With MS2, we obtain for Ge3Pd3PtSi (Pm, #6) (-2% (001) biaxial strain) a density of states within about 0.2 eV of the Fermi level of 0.272 states/eV per atom.
Calculations on O7Ta2Zn2 (Fd-3m, #227) with MACE-MPA-0+D3(BJ) (machine-learned potential) (remark: without LO-TO splitting) yield a top optical phonon of 952 cm-1.
With MACE-MPA-0 (machine-learned potential), we obtain for BaO6PbZr2 (I4mm, #107) a volume of 15.3 Å³/atom.
With MEAM (force field), we obtain for NiAl7 (I4/mmm) (+1.2% biaxial strain in the (001) plane) a volume of 15.3 Å³/atom.
Calculations on CdMnSeTe (R3m, #160) (spin-polarized, FM) with DFT-r2SCAN yield a net moment of 1.25 μB/atom.
With DFT-PBE, we obtain for C2SiTi (P63mc, #186) (4 GPa) a lowest optical phonon at the zone centre (negative if imaginary) of 100.5 cm⁻¹.
Calculations on CrNbN2 (Imma) with PET-OMat-S (machine-learned potential) yield a bulk modulus of 262 GPa.
With DFT (LDA), we obtain for NaTl-type InLi (remark: doubtful) a density of states within about 0.2 eV of the Fermi level of 0.166 states/eV per atom.
Calculations on C4Si3Ta (P3m1, #156) with DFT-PBEsol yield a volume of 11.3 Å³/atom.
With MACE-MPA-0 (machine-learned potential), we obtain for tetragonal PbTiO3 (P4mm) (at 10 GPa) a volume of 12.1 Å³/atom. Measurements on PbTiO3 (P4mm) at ambient pressure find a volume of 12.63 Å³/atom (diffraction).
With DFT-PBE, we obtain for AlNRu (P4/nmm, #129) an energy of formation of 0.31 eV/atom.
With vdW-DF-cx, we obtain for NbS2Se2Sn (P3m1, #156) (-0.8% (0001) biaxial strain) a computed band gap of 0.00 eV.
Calculations on CNNbTa (Pmm2, #25) (uniaxial [010] strain of +2%) with PET-OMat-S (machine-learned potential) yield an energy relative to the unstrained cell of 9.194 meV/atom and a uniaxial stress, positive in tension of 12.82 GPa.
Calculations on Hg10SSe8Te (Cm) with PET-MAD-S 1.6 (machine-learned potential) yield a lowest optical phonon at the zone centre (negative if imaginary) of 15.62 cm⁻¹.
Calculations on Al2B6Cr (R-3m, #166) with MACE-MPA-0 (machine-learned potential) yield a lowest optical phonon at the zone centre (negative if imaginary) of 192.7 cm⁻¹.
Calculations on 3C-CSi (F-43m, #216) (under biaxial strain of +1% in the (001) plane, other dimensions fixed) with GW (G0W0@PBE) yield a computed band gap of 2.12 eV. Experimentally, unstrained CSi (β, sphalerite, F-43m) has a band gap of 2.3 eV (298 K).
With DFT-r2SCAN, we obtain for C2NbTa (P-6, #174) a density of states within about 0.4 eV of the Fermi level of 0.460 states/eV per atom.
With EAM (force field), we obtain for tetra-auricupride (AuCu) (remark: doubtful: it relaxed to a cell whose proportions differ from the given one's by over 8%) a volume of 14.1 Å³/atom. In experiments on it, the volume is 14.39 Å³/atom (diffraction).
Calculations on Sr2TiSnO6 (P4/m) (-0.75% biaxial strain in the (110) plane) with rev-vdW-DF2 yield a hole mass (harmonic mean over directions) of 1.127 m_e.
Calculations on MoNbSe4 (Cm, #8) with GFN1-xTB (tight binding) yield a density of states within about 0.2 eV of the Fermi level of 0.709 states/eV per atom.
Calculations on L12 FePt3 (Pm-3m) with DFT-PBE (remark: not the ground state) yield a density of states within about 0.2 eV of the Fermi level of 1.107 states/eV per atom, a mean Fermi velocity of 3.171 10⁵ m/s, a spin polarisation near the Fermi level of -36.29 %, a largest spin moment on one atom of 3.259 μB, a Drude plasma energy (mean over directions) of 5.687 eV and a resistivity times mean free path, ρλ (mean over directions) of 8.113 10⁻¹⁶ Ω m². Measurements on it find an ordered moment of 3.3 μB (for Fe, neutron diffraction).
Calculations on Al3As2InP2 (Pmm2, #25) (1 GPa) with DFT-PBE yield a volume of 23.1 Å³/atom.
With EAM (force field), we obtain for Fe4Ni2PdPt (Pmm2, #25) (under biaxial strain of -4.5% in the (100) plane, other dimensions fixed) an energy relative to the unstrained cell of 56.42 meV/atom and a mean in-plane stress, positive in tension of -18.80 GPa.
Calculations on Ga4Al3As7 (Cm) (Cm order with 52% unlike pairs) with DFT-PBE yield a volume of 23.8 Å³/atom.
With DFT (LDA), we obtain for 1T'-MoTe2 (+2% (001) biaxial strain) a volume of 25.1 Å³/atom. As measured, unstrained MoTe2 (P63/mmc) has a volume of 24.96 Å³/atom (diffraction).
Calculations on HgN2Ti2 (P4mm, #99) (15 GPa) with DFT-PBEsol yield a density of states within about 0.2 eV of the Fermi level of 0.396 states/eV per atom.
With r2SCAN+rVV10, we obtain for BiFeO3 (R3c, #161) (5 GPa) a net moment of 0.00 μB/atom. In the lab, BiFeO3 (perovskite) shows a saturation moment per atom of 0.01 μB (in a saturating field, 5 K, weak ferromagnetism of canted antiferromagnet, epitaxial film, SQUID magnetometry).
With DFT-PBE, we obtain for a 2D sheet of IIn (uniaxial strain of +1% in the sheet plane, transverse to the shortest primitive vector) (remark: without LO-TO splitting) a top optical phonon of 102 cm-1.
With DFT-r2SCAN, we obtain for CsCl-type AuLu a volume of 21.6 Å³/atom. Experimentally, it has a volume of 21.35 Å³/atom (diffraction).
With WC, we obtain for Ni3PtSi4 (Cmc21, #36) (uniaxial [010] strain of -0.8%) a density of states within about 0.4 eV of the Fermi level of 0.279 states/eV per atom, an energy relative to the unstrained cell of 0.364 meV/atom and a uniaxial stress, positive in tension of -1.347 GPa.
With DFT (LDA), we obtain for fluorite-type PtSn2 (Fm-3m, #225) a bulk modulus of 109 GPa.
Calculations on CN4Nb4Ta (P3m1, #156) with DFT-PBEsol (remark: doubtful: it includes the strain energy of another functional's geometry) yield an energy of formation of -1.15 eV/atom.